Calculated properties

| Formula | Symmetry | measured | Method | Average volume per atom [Å^3/atom] |
|---|---|---|---|---|
| LiBaMnSb2 | I-4m2 | - | r²SCAN | 27.3 |
| Pb2AlOsO6 | Fm-3m | - | r2SCAN+rVV10 | 11.7 |
| FeO | P42/mmc | FeO (R-3m): volume = 10.07 Å³/atom (8 K, diffraction) | r2SCANh | 11.9 |
| MoZn3 | Pm-3m | - | r²SCAN | 14.0 |